- AgPt2YO4 in Immm, on the lattice of AgPt2BiO4: DFT (PBE) density of states within about 0.2 eV of the Fermi level 0.881 states/eV per atom
- Na4PtPd in R-3m, rhombohedral: PET-OMat-S (machine-learned potential) bulk modulus 21 GPa
- thortveitite-type Ca2As2O7: DFT (PBEsol) lowest optical phonon at the zone centre (negative if imaginary) -74.39 cm⁻¹, mean electronic relative permittivity 3.142, long-wavelength refractive index (mean over directions) 1.773
- PbSnI4, sheet: DFT (PBE) electron affinity 4.0 eV
- BaSrTi2O6 in P4/mmm, +1.5% uniaxial strain along [001]: DFT (PBE) volume 13 Å³/atom
- SrCd2F6 in P-3m1, trigonal, at the lattice parameters of SrCa2F6: DFT (PBEsol) bulk modulus 87 GPa
- PtReSe4 in P2/m, monoclinic: rev-vdW-DF2 volume 21 Å³/atom
- SnO2 in P6222, hexagonal: MACE-MPA-0 (machine-learned potential) volume 23 Å³/atom; vs lab value: SnO2 (P42/mnm): volume = 11.92 Å³/atom (diffraction)
- cubic NbC: WC bulk modulus 318 GPa; vs lab value: bulk modulus = 300 GPa (ultrasonic)
- NaMgAs in P4/nmm, tetragonal, +2.4% biaxial (001) strain at constant perpendicular cell length: SevenNet-0+D3(BJ) (machine-learned potential) energy relative to the unstrained cell 5.858 meV/atom, mean in-plane stress, positive in tension 1.693 GPa
- ordered Cd0.5Hg0.5Se0.5Te0.5 in R3m, rhombohedral, +1% [0001] uniaxial strain, lateral dimensions fixed: DFT (PBEsol) energy relative to the unstrained cell 0.613 meV/atom, uniaxial stress, positive in tension 0.738 GPa
- spinel CdIn2S4: DFT (PBE) hole mass (harmonic mean over directions) 0.925 m_e; vs lab value: hole mass = 0.3 m_e